First-principles data

With DFT-PBE, we obtain for ordered HgTe₀.₅S₀.₅ (space group #123) a volume of 26 Å³/atom.
With GFN1-xTB (tight binding), we obtain for Sn5Ge3 (space group P-43m) a volume of 30 Å³/atom.
With DFT-r2SCAN, we obtain for rhombohedral Al₄C₃ (biaxial ε_∥ = +3%, (0001) plane) a volume of 12 Å³/atom. In experiments on unstrained Al4C3 (R-3m), the volume is 11.42 Å³/atom (diffraction).
Calculations on NbNaO₃ (space group #161) with DFT-PBE yield a volume of 12 Å³/atom. Experiment gives it a volume of 11.93 Å³/atom (84 K, diffraction).
Calculations on BaSnN3 (space group Pm-3m) (at 6 GPa) with PET-MAD-S 1.6 (machine-learned potential) yield a volume of 15 Å³/atom.
Calculations on PbHfSi₂O₈ (space group #119) with MACE-MPA-0 (machine-learned potential) yield a volume of 12 Å³/atom.
With SCAN, we obtain for anatase TiO2 (space group I41/amd) a volume of 11 Å³/atom. In experiments on TiO2 (I41/amd), the volume is 11.37 Å³/atom (298 K, diffraction).
Calculations on HgAg₂SiTe₄ (space group #121) with DFT-PBEsol yield a volume of 31 Å³/atom.
With PET-OMAD-S (machine-learned potential), we obtain for TaTi (space group #164) a volume of 17 Å³/atom.
Calculations on NbO2 (space group I41/amd) with PET-OMAD-S (machine-learned potential) yield a volume of 12 Å³/atom. In the lab, NbO2 (I41/a) shows a volume of 11.69 Å³/atom (diffraction).
With DFT-r2SCAN, we obtain for tetragonal BaC₂ a volume of 23 Å³/atom.
With DFT-r2SCAN, we obtain for C15 PbAu₂ (biaxial ε_∥ = +3.6%, (110) plane) a volume of 22 Å³/atom. Experimentally, unstrained PbAu2 (Fd-3m) has a volume of 20.75 Å³/atom (diffraction).
Calculations on AlCu₂Ru (space group #225) with MACE-MPA-0 (machine-learned potential) yield a volume of 13 Å³/atom.
Calculations on ReMoNb₂S₈ (space group #25) with PBE+D3(BJ) yield a volume of 18 Å³/atom.
Calculations on In₆P₅As (space group #21) (biaxial ε_∥ = -1.2%, (001) plane) with DFT-PBEsol yield a volume of 26 Å³/atom.
With MS2, we obtain for Zr₃Si₅C₈ (space group #81) (biaxial ε_∥ = +1%, (100) plane) a volume of 12 Å³/atom.